Computed values

B2NP (R3m), +4.5% biaxial strain in the (10-10) plane by GW (G0W0 from HSE06) -> computed band gap 0.98 eV
Mg2SrH6 (P-31m) by r²SCAN50 -> computed band gap 6.56 eV
AgAu4Sr (F-43m) by HSE06 -> computed band gap 0.00 eV
K3La3S3Te2Se (Cm) by HSE06 -> computed band gap 2.67 eV
chalcopyrite TlAgSe2 by HSE06 -> computed band gap 0.00 eV; vs measured: TlAgSe2 (phase not stated): band gap 0.72 eV
ThCdK2Te2S2 (P2/m) by r²SCAN+D4 -> computed band gap 1.40 eV
orthorhombic perovskite YLaO3, -2.4% (001) biaxial strain by HSE06 -> computed band gap 6.26 eV
Au4Ru4Mo3Ta (Imm2) by HSE06 -> computed band gap 0.00 eV
BiIn2Ni3 (P-6m2) by BEEF-vdW -> computed band gap 0.00 eV
RhLaCa2Sr (P4/mmm) by r²SCAN -> computed band gap 0.00 eV
SnCu4Sb (P4/mmm), in the Ag4SnSb lattice by HSE06 -> computed band gap 0.00 eV
tetragonal YOF (P4/nmm) by CAM-B3LYP -> computed band gap 9.65 eV; vs measured: YOF (R-3m): band gap 7.2 eV (powder)
AlAgSiS4 (I-4), +1% biaxial strain parallel to (001), zero out-of-plane strain by PBEsol -> computed band gap 2.69 eV
Mg5In (R32) by HSE06 -> computed band gap 0.00 eV
La2MgNa (Pmm2) by HSEsol -> computed band gap 0.00 eV
Ta4GeSi7 (P4mm) by HSE06 -> computed band gap 0.00 eV
CaO (P42/mnm) by evGW0@r²SCAN -> computed band gap 4.89 eV; vs measured: CaO (Fm-3m): optical gap 6.9 eV (at an unstated temperature)
AlGaPbS4 (P4/nbm) by r²SCAN -> computed band gap 2.16 eV
Zn4As2IBr (I-4), +1.6% biaxial strain parallel to (100), zero out-of-plane strain by r²SCAN -> computed band gap 1.65 eV
seifertite (SiO2) (Pbcn) by LMBJ -> computed band gap 7.32 eV; vs measured: SiO2 (phase not stated): band gap 9.1 eV (298 K)
AlMoTi4 (P4/mmm) by HSE06 -> computed band gap 0.00 eV
La3CdO (Pm-3m), under uniaxial strain of +1% in the [110] direction by HSE06 -> computed band gap 0.00 eV
Al3InSb4 (R3m) by PBEsol -> computed band gap 0.78 eV
Cu2RhTi (P4/mmm) by HSE06 -> computed band gap 0.00 eV
In7NAs6 (R3) by HISS -> computed band gap 0.45 eV
In4NP3 (R3m), +3% biaxial strain in the (0001) plane by r²SCAN+SOC -> computed band gap 0.00 eV
ζ′-SnAu5, under uniaxial strain of -0.75% in the [0001] direction by HSE06 -> computed band gap 0.00 eV; vs measured: unstrained SnAu5 (R32): band gap 0 eV (a metal, no gap)
SnMoTe4 (Cm) by optPBE-vdW -> computed band gap 0.00 eV
ZrRuIrSi2 (I-4m2), on the lattice of ZrRuCoSi2 by LDA -> computed band gap 0.00 eV
RhRbO2 (R-3m) by r²SCAN -> computed band gap 1.66 eV
AlGa5In2P8 (P3m1) by HISS+SOC -> computed band gap 1.84 eV
Be4KAs3 (P4/mmm) by PBEsol0 -> computed band gap 1.67 eV